How well do first-principles methods describe ErNi2B2C (I4/mmm)?

Lattice constant c
- expt.: 10.582 Å (diffraction)
- expt.: 10.5 Å (tetragonal, single crystal, 11B-enriched, approximate)
- expt.: 10.558 Å (295 K, neutron diffraction)
- calculated, PBEsol: 10.31 Å

Lattice constant a
- expt.: 3.509 Å (298 K)
- expt.: 3.502 Å (295 K, neutron diffraction)
- expt.: 3.5 Å (tetragonal, single crystal, 11B-enriched, approximate)
- calculated, PBEsol: 3.489 Å

Net moment
- expt.: 1.333 μB (saturation moment per atom, single crystal, 2 K, magnetisation)
- calculated, PBEsol: 0.418 μB/atom

Band gap
- expt.: 0 eV (LuNi2B2C type, a metal, no gap)
- calculated, PBEsol: 0.00 eV